Simulation summary

Formula, Space group, Method, Remark, Compression modulus [GPa], experiment
tetragonal YScVAsO8, #119, DFT (r2SCAN), -, 148, -
cubic Ba2P, #227, DFT-PBEsol, -, 15, -
rock salt yttrium monotelluride, #225, DFT-PBEsol, -, 69, "bulk modulus = 67 GPa (powder, high-pressure energy-dispersive XRD)"
monoclinic RhNiCu2, #12, DFT (r2SCAN), -, 206, -
rhombohedral InGaAl3Sb5, #160, DFT-PBEsol, -, 51, -
orthorhombic IrRu3O8, #71, MACE-MPA-0 (machine-learned potential), -, 241, -
orthorhombic MnRh6Cd3In2, #65, PET-OMat-S (machine-learned potential), -, 138, -
monoclinic Ca4Mg2As2BiSb, #8, PET-OMAD-S+D3(BJ) (machine-learned potential), -, 43, -
Ti3MoCu2, P4/mmm, EAM (force field), doubtful: it relaxed to a cell whose proportions differ from the given one's by over 8%, 127, -
hexagonal Mn6Ge2P, #189, DFT-PBEsol, doubtful: it relaxed to a cell whose proportions differ from the given one's by over 8%, 194, -
TaPdZn2, P4/mmm, SevenNet-0 (machine-learned potential), doubtful: it relaxed to a cell whose proportions differ from the given one's by over 8%, 169, -
La4Ti2N4Te3S, Amm2, SevenNet-l3i5 (machine-learned potential), -, 57, -